KF [Pm-3m] by HSE => calculated minimum direct band gap 8.95 eV; vs experimental value: KF (Fm-3m): band gap 10.8 eV